Calculated properties

| crystal | space group | functional | V/N [Å³/atom] | experiment |
|---|---|---|---|---|
| orthorhombic rubidium ferrite (RbFeO2) | P212121, No. 19 | r²SCAN+U | 16.9 | RbFeO2 (Pbca): volume = 16.86 Å³/atom (298 K, diffraction) |
| cubic MgMo2O4 | Fd-3m, No. 227 | r²SCAN+U | 12.1 | - |
| orthorhombic sodium metaniobate (NaNbO3) | Pmc21, No. 26 | r2SCAN | 11.9 | volume = 12.28 Å³/atom (diffraction) |
| monoclinic Pb3Cu8ZnO8 | P2/c, No. 13 | r²SCAN+U | 14.5 | - |
| rhombohedral LiPd2Al4 | R3m, No. 160 | r2SCAN | 15.4 | - |
| monoclinic TlTaO2F2 | P21/c, No. 14 | r2SCAN | 16.9 | - |
| KGa5Te8 | P2 | r2SCAN | 34.1 | - |
| hexagonal Nb2AsSe | P-6m2, No. 187 | r²SCAN+rVV10 | 17.6 | - |
| orthorhombic Sn(OH)N | Cmc21, No. 36 | HSE06+D3 | 10.6 | - |
| rhombohedral LiSc2Ni2CuSn2 | R3m, No. 160 | r2SCAN | 15.6 | - |
| Al3AsS3 | P63mc | r²SCAN+rVV10 | 21.7 | - |
| tetragonal BaIr4Ge4 | I4/m, No. 87 | r2SCAN | 19.1 | - |
| hexagonal strontium dodecaaluminate (SrAl12O19) | P63mc, No. 186 | r2SCAN | 9.2 | - |
| AuPbBi | P4/nmm | optB86b-vdW | 26.2 | - |
| cubic TiTa3Re2C | Fd-3m, No. 227 | r2SCAN | 14.9 | - |
| trigonal Sc3Ni2AuSiSb2 | P3m1, No. 156 | r2SCAN | 19.0 | - |